At the vdW-DF2 level, C10H10Cl2CdN6O2 (#2) (remark: doubtful) shows an electron effective mass m* of 4.46 mₑ.

At the DSH level, Mg2SnSiN4 (#121) (under uniaxial strain of +1% in the [001] direction, other dimensions fixed) shows an onset energy of strong light absorption (abs. coeff. 10/μm) of 4.681 eV, a reflectivity R(λ = 589 nm) of 13.12 %, a RI at 589 nm of 2.136, a k at 589 nm of 0.000, a RI at 193 nm of 2.783 and a k at 193 nm of 0.849.

At the r2SCAN level, Au4CuZnGa2 (#123) shows an average volume per atom of 15.8 Å³/atom.

At the PBEsol+DMFT level, epsilon-cobalt (#213) ((001) in-plane biaxial strain of -3.6%, no out-of-plane cell relaxation) shows a largest lasting magnetic moment of any d shell in the paramagnetic regime of 0.653 μB, a largest unscreened (instantaneous) d-shell local moment of 1.572 μB and a mass enhancement m*/m of 1.908.

According to SevenNet-0 (machine-learned potential), CaSn2S3 (#164) (remark: without LO-TO splitting) has a highest Γ-point phonon frequency of 265 cm-1.

According to HSE06+BSE, SiHBr3 (P63) (at 2 GPa) has a ground-state direct-exciton binding energy of 1.332 eV, an optical gap (lowest bright exciton) of 4.792 eV and a n_BSE(589 nm) of 1.960.

At the r2SCAN-L level, C6H16I2N2Pd (#15) (at 2 GPa) shows an electron effective mass m* of 1.11 mₑ.

At the GFN1-xTB (tight binding) level, Rh7Ag (#225) shows an average volume per atom of 14.8 Å³/atom.

According to rev-vdW-DF2, N (C2/m) (at 1 GPa) has a calculated energy gap of 6.60 eV. When N2 (Pa-3) is measured, the optical gap is 8.5 eV (film, 6 K, VUV absorption).

At the r2SCAN+rVV10 level, Ti4SeTe7 (Pm) shows a ⟨d_NN⟩ (Ti site, 6-fold coordination) of 2.766 Å.

According to LDA, CaF2 (Fm-3m) (-3% biaxial strain in the (110) plane) has a hole effective mass (harmonic mean over directions) of 1.707 mₑ, an E(ε) − E(0) of 13.15 meV/atom and an average in-plane stress (tensile positive) of -5.649 GPa.

At the LDA level, GeS2 (I-42d) (remark: doubtful: it relaxed to a cell whose proportions differ from the given one's by over 8%) shows a hole effective mass (harmonic mean over directions) of 0.509 mₑ.

At the WC level, Na2PtS2 (#71) shows a hole effective mass (harmonic mean over directions) of 1.115 mₑ.

At the r2SCAN level, In2AlP2As (#156) shows a lattice constant a of 4.114 Å, a c of 20.24 Å, a crystallographic density D_x of 4.404 g/cm3 and a nearest-neighbor distance averaged over all atoms of 2.486 Å.

At the PBEsol level, TiV2Ta3Ge3 (#38) shows a mean density of states in a window of roughly ±0.2 eV centred on E_F of 0.862 states/eV per atom, a spin polarization near E_F of 19.05 % and a maximum site-projected spin moment of 0.803 μB.

According to PET-OMat-S (machine-learned potential), Cu2ZnVS4 (I-4) has a C44 of 31.95 GPa, an isotropic Poisson ratio (VRH) of 0.361, an aggregate compressional wave velocity V_P of 5.136 km/s, a shear sound speed (polycrystalline) of 2.394 km/s and a Debye temperature from elastic wave velocities of 301.8 K.